Calculated properties

| Crystal | Space group | Case | Method | Calculated band gap [eV] | lab value |
|---|---|---|---|---|---|
| orthorhombic GaAlAs<sub>2</sub> | Pmn2<sub>1</sub> | - | PW91 | 0.86 | - |
| monoclinic Ag<sub>2</sub>ZnSiO<sub>4</sub> | Pc | - | WC | 0.52 | - |
| rhombohedral Mg<sub>4</sub>GaBi (11-20) surface | R-3m | 7.0 Å film | GGA-PBE | 0.00 | - |
| cadmium telluride (CdTe) | - | (110) film, about 9 Å thick, with S for the outermost Te | HSE06@PBE | 1.69 | - |
| titanium dioxide(B) | C2/m | - | HSE06 | 4.50 | band gap 3.0 eV (TiO2 (B), n-type) |
| rhombohedral Cd<sub>2</sub>SnGeO<sub>6</sub> | R3 | - | HSE06@PBE | 2.50 | - |
| monoclinic palladium diarsenide (PdAs<sub>2</sub>) | C2/c | (001) surface, 13.3 Å film | HSE06 | 0.00 | - |
| monoclinic InGaAlN<sub>3</sub> | P2<sub>1</sub> | - | HSE06@PBE | 3.05 | - |
| orthorhombic InGa<sub>3</sub>P<sub>2</sub>As<sub>2</sub> | Fmm2 | - | PBE+D3(BJ) | 0.47 | - |
| rhombohedral sodium niobate (NaNbO<sub>3</sub>) | R3c | (11-20) surface, 8.2 Å film | PBE0@PBE | 5.41 | bulk NaNbO3 (orthorhombic perovskite, Pbcm): band gap 3.45 eV |
| Bi2O2S | I4/mmm | (101) surface, 7.3 Å film | GGA-PBEsol | 1.98 | - |
| 3C-silicon carbide (110) surface | F-43m | 4.6 Å film, hydrogen-capped | PBE0@PBE | 4.38 | bulk SiC (3C, F-43m): band gap 2.23 eV (300 K) |
| HfZrGe2O8 | I-4m2 | - | TPSS | 4.24 | - |
| trigonal hafnium oxide (HfO<sub>2</sub>) | P-3m1 | - | r²SCAN | 5.03 | HfO2 (phase not stated): band gap 5.5 eV |
| Ta | Im-3m | (110) surface, 7.0 Å film | MS2 | 0.00 | bulk Ta (Im-3m): band gap 0 eV (a metal, no gap) |
| B19 WIr (001) surface | - | 4.9 Å film | GGA-PBE | 0.00 | - |
| trigonal Nb<sub>2</sub>Mn | P-3m1 | - | GGA-PBE | 0.00 | - |
| rhombohedral ZnSnAsSb (11-20) surface | R3m | 8.5 Å film | GGA-PBEsol | 0.22 | - |
| monoclinic In<sub>3</sub>GaSe<sub>4</sub> | Pm | - | HSEsol | 0.99 | - |
| orthorhombic CoPtGeSi (010) surface | Pmc2<sub>1</sub> | 12.1 Å film | LDA | 0.00 | - |
| trigonal SnGe<sub>2</sub> (11-20) surface | P3m1 | 8.5 Å film, hydrogen-capped | GGA-PBE | 0.75 | - |
| monoclinic yttrium tantalate (YTaO<sub>4</sub>) | P2/c | (010) surface, 5.4 Å film | LDA | 4.71 | YTaO4 (P2/c): optical gap 5.1 eV (at an unstated temperature, from absorption and luminescence, on a powder) |
| monoclinic SnPtSe<sub>4</sub> | P2/m | sheet, 1 layer | PBE+D3(BJ) | 0.80 | - |
| 2H-tungsten ditelluride | P6<sub>3</sub>/mmc | sheet, 3 layers | r2SCAN+rVV10 | 1.05 | WTe2 (1T' monolayer, Pmn21): band gap 0.06 eV (monolayer, film, doped, ARPES) |